Computed values

compound & symmetry & case & functional & remark & result & expt. \\
\hline
Ba2SrTi3O9 & P-3m1 & -3% uniaxial strain along [11-20], other dimensions held & vdW-DF2 & - & hole effective mass (harmonic mean over directions) 1.200 m_e & - \\
RuTiLa$_{2}$O$_{6}$ & P4/mmm & at 2 gigapascals & DFT (PBEsol) & - & calculated E$_{g}$ 0.00 eV & - \\
rock-salt AgCl & Fm-3m & +1.6% uniaxial strain along [001], other dimensions held & MACE-MPA-0 (machine-learned potential) & - & energy relative to the unstrained structure 0.772 meV/atom; tension-positive uniaxial stress 0.664 GPa & - \\
LuYO$_{3}$ & R32 & - & r2SCAN+rVV10 & - & electron effective mass m* 0.46 m_e & - \\
Pb$_{2}$Li$_{7}$ & Cmmm & - & r2SCAN meta-GGA & - & atomic volume 18.5 Å3/atom & Pb2Li7 (P-3m1): volume = 18.66 Å³/atom (diffraction) \\
SnGeSi & Cm & +0.8% equibiaxial strain in (100) & GFN1-xTB (tight binding) & - & atomic volume 25.9 Å3/atom & - \\
Nb$_{2}$Zr$_{4}$C$_{3}$N$_{3}$ & P$\bar{3}$m1 & ε_[11$\bar{2}$0] = +1.2%, uniaxial & PET-OMat-S (machine-learned potential) & - & energy relative to the unstrained structure 1.949 meV/atom; tension-positive uniaxial stress 4.268 GPa & - \\
HfAl$_{2}$BaO$_{6}$ & R32 & - & PBE+U & - & atomic volume 11.1 Å3/atom & - \\
AlScO$_{3}$ & R3c & - & DFT (PBEsol) & - & calculated E$_{g}$ 4.78 eV & - \\
SnAl$_{3}$ & Pm$\bar{3}$n & - & DFT (PBE) & without LO-TO splitting & maximum zone-center phonon frequency (no LO-TO splitting) 327 cm-1 & - \\
Al$_{6}$N$_{3}$PAs$_{2}$ & Cm & ε_[001] = -1.5%, uniaxial & DFT (PBEsol) & - & atomic volume 15.2 Å3/atom & - \\
K6ZnSe4 & P63mc & +1.5% biaxial strain in the (0001) plane, other dimensions held & PET-OMat-S (machine-learned potential) & - & energy relative to the unstrained structure 2.111 meV/atom; avg. in-plane stress (+ = tension) 0.646 GPa & - \\
ordered SiS$_{0.5}$Se$_{1.5}$ & C2 & - & LAK & doubtful & electron effective mass m* 0.52 m_e & - \\
GeSnO3 & Amm2 & at 2.5 GPa & PET-OMat-S (machine-learned potential) & without LO-TO splitting & maximum zone-center phonon frequency (no LO-TO splitting) 689 cm-1 & - \\
Al$_{2}$PN & P$\bar{4}$m2 & - & DFT (PBE) & - & wavenumber of the lowest-lying optical phonon at the Brillouin zone centre (negative if imaginary) 211.6 cm-1 & - \\
AlGaPN & Pmm2 & - & DFT (PBEsol) & - & atomic volume 15.1 Å3/atom & - \\